First-principles data

cubic La3SbO [Pm-3m, #221]
functional: r²SCAN+rVV10
compression modulus: 82 GPa

rocksalt lanthanum monotelluride [Fm-3m, #225]
functional: r²SCAN+rVV10
compression modulus: 61 GPa
expt.: bulk modulus 55 GPa

cubic Mo2Ta [Fd-3m, #227]
functional: r²SCAN+rVV10
compression modulus: 251 GPa

La3Ga5ZrO14 [P321]
functional: DFT (r2SCAN)
compression modulus: 134 GPa

monoclinic Mg6SeS5 [C2/m, #12]
functional: DFT (r2SCAN)
compression modulus: 77 GPa

tetragonal Cd4Y [I4/m, #87]
functional: r²SCAN+rVV10
compression modulus: 62 GPa

rhombohedral In2Ti3 [R-3m, #166]
functional: DFT (r2SCAN)
compression modulus: 98 GPa

cubic AlSc3O [Pm-3m, #221]
functional: DFT (r2SCAN)
compression modulus: 109 GPa

cubic Sc5Gd3O12 [Ia-3d, #230]
functional: DFT (r2SCAN)
compression modulus: 145 GPa

orthorhombic potassium strontium phosphate (KSrPO4) [Pnma, #62]
functional: r²SCAN+rVV10
compression modulus: 74 GPa
expt.: bulk modulus 60 GPa (orthorhombic, high-pressure powder XRD)

AuGaSn [P4/nmm]
functional: r²SCAN+rVV10
compression modulus: 84 GPa

orthorhombic Li8As2Te [Immm, #71]
functional: DFT (r2SCAN)
compression modulus: 36 GPa

RbAlO2 [Fd-3m]
functional: r²SCAN+rVV10
compression modulus: 103 GPa

monoclinic Au5V [C2/m, #12]
functional: DFT (r2SCAN)
compression modulus: 146 GPa

Cd2MoO4(SeO3) [P21]
functional: DFT (r2SCAN)
compression modulus: 43 GPa

orthorhombic Al5Sb3Te3 [Pmm2, #25]
functional: DFT (r2SCAN)
compression modulus: 39 GPa